* CrMgH₆ (R3̄, #148): GGA-PBEsol computed electronic band gap 0.00 eV
* AlCo₃Ti₂ (R3̄m, #166), with the lattice vectors of Sc₂Co₃Al: TPSS computed electronic band gap 0.00 eV
* SnRhZrLi (F4̄3m, #216), (001) in-plane biaxial strain of -2.25%, no out-of-plane cell relaxation: evGW@r2SCAN computed electronic band gap 1.81 eV
* RuHfZr (I4mm, #107): HSE12s computed electronic band gap 0.00 eV
* MoZr₂B₆ (P6/mmm, #191): r²SCAN computed electronic band gap 0.00 eV
* Si₃C (P3m1, #156), at a pressure of 5 GPa: r²SCAN computed electronic band gap 0.00 eV
* CoPtO₂ delafossite, at a pressure of 10 GPa: r²SCAN computed electronic band gap 0.00 eV; vs expt.: CoPtO2 (delafossite 3R, R-3m) at ambient pressure: band gap = 0 eV (metallic, no gap)
* CrGe (P213): HISS computed electronic band gap 0.00 eV
* Zr2Cu2Ag2InAl (P-4m2): HSE computed electronic band gap 0.00 eV
* calcium fluoride (Fm3̄m, #225), -1.5% uniaxial deformation along [111]: r²SCAN computed electronic band gap 8.01 eV; vs expt.: unstrained CaF2 (Fm-3m): band gap = 12.2 eV
* cesium hexaiodotellurate (Fm3̄m, #225): DD-r2SCANH computed electronic band gap 2.59 eV; vs expt.: optical gap = 1.59 eV (approximate, UV-visible diffuse reflectance)
* Sn₂Ir (I4/mcm, #140): HSE computed electronic band gap 0.00 eV; vs expt.: Sn2Ir (Fm-3m): band gap = 0 eV (a metal, no gap)